Simulation summary

Calculations on GaInO3 (Cm, monoclinic) (+1.5% strain applied along the [010] axis) with PBEsol yield a mean electron effective mass of 0.19 electron masses.
With PBE, we obtain for Mg7SeTe6 (R-3m, rhombohedral) a density of 4.668 g/cm³, a mean distance to the nearest neighbour of 2.946 Å, a lattice constant a of 4.178 Å, a lattice constant c of 71.63 Å and a mean distance from the Mg site to its 6 nearest neighbours of 2.955 Å.
With SevenNet-0 (machine-learned potential), we obtain for HfSn2ZrO8 (I-4, tetragonal) a lowest optical phonon at the zone centre (negative if imaginary) of -26.52 cm⁻¹.
Calculations on Co2K4Cs2O5 (P42/mnm, tetragonal) with PBE+U yield a lattice constant a of 6.936 Å and a lattice constant c of 11.75 Å.
With r2SCAN, we obtain for L10 iron palladium a density of states within about 0.2 eV of the Fermi level of 0.614 states/eV per atom, a mean Fermi velocity of 5.177 10⁵ m/s, a spin polarisation near the Fermi level of -59.44 % and a largest spin moment on one atom of 3.211 μB. As measured, it has an ordered moment of 3.01 μB (for Fe, extrapolated from room temperature to 0 K, by neutron diffraction).
With r2SCAN, we obtain for a 2D slab of Mo2Te3S a lattice constant a of 3.460 Å, a lattice constant b of 5.981 Å, a mean distance to the nearest neighbour of 2.566 Å, a height between the outermost atoms of 3.727 Å, a shortest distance from S to its first shell of neighbours of 2.405 Å and a longest distance from S to its first shell of neighbours of 2.432 Å.
Calculations on InAg3 (Pm-3m, cubic) (in the Mg3In lattice) with PBE yield a lowest optical phonon at the zone centre (negative if imaginary) of 36.47 cm⁻¹.
With WC, we obtain for cubic perovskite strontium hafnate (pressure: 2 GPa) (remark: doubtful) a hole mass (harmonic mean over directions) of 1.279 m_e.
With PBEsol, we obtain for cubic rubidium hexafluoromanganate(IV) (+1.6% biaxial (111) strain at constant perpendicular cell length) a mean distance to the nearest neighbour of 2.089 Å, a shortest distance from Mn to its first shell of neighbours of 1.822 Å and a longest distance from Mn to its first shell of neighbours of 1.822 Å.
With vdW-DF-cx, we obtain for RuCaSrO4 (I4mm, tetragonal) a density of states within about 0.2 eV of the Fermi level of 0.465 states/eV per atom.
With SevenNet-0 (machine-learned potential), we obtain for cubic perovskite YAlO3 (Pm-3m) (remark: without LO-TO splitting) a highest zone-center phonon frequency of 781 cm⁻¹.
Calculations on hcp scandium ((10-10)-plane biaxial strain: +1.5%) with TPSS yield a calculated band gap of 0.00 eV. In experiments on unstrained Sc (P63/mmc), the band gap is 0 eV (a metal, no gap).
Calculations on MoWS2Se2 (P-6m2, hexagonal) with GFN1-xTB (tight binding) yield a hole mass (harmonic mean over directions) of 1.049 m_e, a shear modulus (Hill average) of 29.79 GPa, a Young's modulus (Hill average) of 75.46 GPa, an elastic constant C11 of 166.6 GPa and an elastic constant C12 of 31.88 GPa.
With PBEsol, we obtain for Ag3Ni (P4/mmm, tetragonal) (-1% strain applied along the [110] axis) a volume of 15.0 Å³ per atom.
With PBEsol, we obtain for AgTlI2 (I4/mcm) (-1% biaxial strain in the (001) plane) (remark: without LO-TO splitting) a highest zone-center phonon frequency of 139 cm⁻¹.
Calculations on beta-LiPb (Pm-3m) with r²SCAN+D3(BJ) yield a volume of 21.5 Å³ per atom. When LiPb (Pm-3m) is measured, the volume is 21.84 Å³/atom (diffraction).